Crystal  Symmetry  System  observed  Theory  Remark  Volume per atom [Å³/atom]
Ba₂SrZr₃O₉  No. 25  -  -  SevenNet-l3i5 (machine-learned potential)  -  15.2
Na3CuO3  P42/mnm  -  Na3CuO3 (Cmce): volume 12.85 Å³/atom (diffraction)  SevenNet-l3i5 (machine-learned potential)  -  13.7
stannite Cu₂CdSnSe₄  No. 121  -  volume 24.26 Å³/atom (diffraction)  DFT (PBEsol)  -  24.1
Pb₂SbTaO₆  No. 25  external pressure of 1.5 GPa  -  DFT (PBE)  -  16.5
ordered In₀.₈Al₀.₂As₀.₄Sb₀.₆  No. 160  -  -  DFT (PBEsol)  -  31.4
Ba3CaSb2O  P4/mmm  -  -  MACE-MPA-0 (machine-learned potential)  -  42.4
fcc Fe  Fm-3m  -  volume 11.58 Å³/atom (diffraction)  DFT (PBE)  not the ground state; doubtful: the run may have ended in a false, metastable or unconverged electronic or spin state  10.6
LiVCl₄  No. 109  -  -  DFT (PBEsol)  -  19.5